DFT results

FeCl2 [C2/m]
functional: PBEsol+U
remark: relaxed again into space group R-3m
electronic contribution to the dielectric constant: 3.41
frequency of the softest optical mode at the Brillouin-zone center: 139 cm⁻¹

monoclinic Ca$_{2}$HfMoO$_{6}$ [P2$_{1}$/c, no. 14]
functional: r²SCAN+U
formation energy: -3.18 eV/atom

monoclinic VCl$_{4}$ [P2/c, no. 13]
functional: r²SCAN+rVV10
mass density: 2.72 g/cm^3
ΔE vs. competing phases: -19 meV/atom
atomization energy per atom: 3.50 eV/atom

orthorhombic HfTiO$_{4}$ [Pnc2, no. 30]
functional: r²SCAN
magnetization M: 0.00 μB per atom

rhombohedral LuBr$_{3}$ [R-3, no. 148]
functional: r²SCAN+D4
mean atomic volume: 33.5 Å³ per atom

α-Sb$_{2}$Te$_{3}$
functional: r²SCAN+D4
mean atomic volume: 33.6 Å³ per atom
measured: volume 31.97 Å³/atom (302 K, diffraction)

rhombohedral GdOCl [R-3m, no. 166]
functional: r²SCAN+rVV10
calculated smallest direct gap: 4.48 eV

hexagonal Th$_{3}$CoNi$_{2}$Ga$_{3}$ [P-62m, no. 189]
functional: r²SCAN
mean atomic volume: 18.9 Å³ per atom

tetragonal ScAsO$_{4}$ [I4$_{1}$/a, no. 88], no spin
functional: r²SCAN
mass density: 4.93 g/cm^3
atomization energy per atom: 5.51 eV/atom

KNaS [Pnma]
functional: PBE
calculated electronic band gap: 2.49 eV

scheelite CaWO$_{4}$
functional: r²SCAN
formation energy: -2.88 eV/atom
measured: formation enthalpy -392.5 kcal/mol (298 K)

monoclinic Cs$_{2}$Zn$_{3}$SnP$_{4}$ [Cm, no. 8]
functional: HSEsol
formation energy: -0.39 eV/atom